Simulation summary

Cs1 Se3 Y1 Zn1 (space group Cmcm) by revPBE+D3 -> calculated E_g (direct) 2.21 eV; vs experimental value: band gap = 2.41 eV (orthorhombic, single crystal, (010) face)
phenacite-type Li2WO4 by r2SCAN -> E_form -2.42 eV atom⁻¹; vs experimental value: formation enthalpy = -1604 kJ/mol (trigonal)
Br5 Pb2 Rb1 (space group I4/mcm) by PBE0 -> calculated E_g (direct) 4.84 eV; vs experimental value: optical gap = 3.47 eV (polarized optical absorption edge)
rock-salt LiI by RPBE -> a 6.143 Å; vs experimental value: a = 6 Å (rock salt, X-ray diffraction)
NaCl-type YbSe by LDA -> elastic stiffness coefficient c33 181 GPa, elastic stiffness coefficient c44 32.8 GPa, elastic stiffness coefficient c66 32.8 GPa
hessite (Ag2Te) by r2SCAN0 -> calculated E_g (direct) 0.90 eV
α-quartz GeO2 (space group P3121) by r2SCAN -> a 4.989 Å, lattice parameter c 5.678 Å; vs experimental value: a = 4.987, c = 5.652 Å (alpha-quartz type, 300 K, diffraction)
EuIn2As2 (space group P63/mmc) by BLYP -> a 4.384 Å, lattice parameter c 18.411 Å; vs experimental value: a = 4.207, c = 17.889 Å (single crystal, single-crystal X-ray diffraction)
Co1 Li3 Mn1 Ni1 O6 (space group C2) by HSEsol -> calculated band gap 3.42 eV
B1 RbF by r2SCAN -> elastic stiffness coefficient c33 64.8 GPa, elastic stiffness coefficient c44 9.2 GPa, elastic stiffness coefficient c66 9.2 GPa; vs experimental value: C44 = 9.1 GPa (rock salt, single crystal)
CsDyCdSe3 (space group Cmcm) by PBEsol -> a 4.216 Å, lattice parameter b 15.855 Å; vs experimental value: a = 4.242, b = 15.827, c = 11.083 Å (153 K, diffraction, on the paper's own axes)
russellite Bi2WO6 by r2SCAN+D4 -> a 5.447 Å, lattice parameter b 16.458 Å, lattice parameter c 5.454 Å; vs experimental value: a = 5.434, b = 16.432, c = 5.456 Å (296 K, diffraction, on the paper's own axes)